Simulation summary

HgTe (space group F4̄3m, #216) | r²SCAN+D4 | cell volume per atom: 35 A^3/atom; vs expt.: volume 33.50 Å³/atom (diffraction)
Pb2SSe (space group P4/nmm) | TPSS (remark: doubtful: it includes the strain energy of another functional's geometry) | heat of formation: -0.6 eV per atom
NTi, lattice fixed to that of ScN | LDA | magnetic moment: 0.0 μB per atom
AlB2-type B₂Sc | PBEsol | density of states N(E) averaged over approximately E_F ± 0.2 eV: 0.307 states/eV per atom | mean magnitude of the group velocity on the Fermi surface: 6.063 10⁵ m/s